DFT results

HfAg3 [Pm-3m, no. 221] by PBE => ΔEf 0.20 eV per atom
CdCl2 [R-3m, no. 166], -2% [11-20] uniaxial strain by PBE+D3(BJ) => lattice constant c 17.58 Å, density ρ 4.085 g/cm^3, mean distance to the closest neighbouring atom 2.641 Å, minimum first-shell distance around Cl 2.641 Å, longest Cl–neighbour distance in the first coordination sphere 2.668 Å, mean lateral strain ε_lat 0.667 % [observed: unstrained CdCl2 (C19, R-3m): a = 3.844, c = 17.489 Å, density = 4.047 g/cm³]
Zr3CN2 [C2/m, no. 12] by PBE => density of states within about 0.4 eV of the Fermi energy 0.299 states/eV per atom, energy difference ΔE with respect to the C2/m arrangement having 44% dissimilar-atom pairs 8.551 meV/atom
MnRh [Pm-3m] by PBEsol => lattice parameter a 2.988 Å, density ρ 9.829 g/cm^3, mean distance to the closest neighbouring atom 2.587 Å, minimum first-shell distance around Rh 2.587 Å, longest Rh–neighbour distance in the first coordination sphere 2.587 Å [observed: a = 3.044 Å]
Sn2Ge2SSe3 [Pm], -2% biaxial strain in the (001) plane by r2SCAN => theoretical minimum vertical band gap 0.867 eV
Fe2PtPd [Cmmm], at 4 GPa by r2SCAN => density of states within about 0.2 eV of the Fermi energy 0.571 states/eV per atom, mean Fermi velocity ⟨vF⟩ 4.902 10⁵ m/s, spin polarization near the Fermi level -50.39 %, maximum local spin moment 3.151 Bohr magnetons
ScZrVMn [Pmmm, no. 47], applied [100]–[010] shear of +4.5% by PBEsol (remark: not the ground state) => mean distance to the closest neighbouring atom 2.712 Å, minimum first-shell distance around Mn 2.712 Å, longest Mn–neighbour distance in the first coordination sphere 2.831 Å
Co3Cu3Cd2N2 [P-4m2, no. 115], (001)-plane biaxial strain: +1.6% by HSE03 => maximum local spin moment 1.678 Bohr magnetons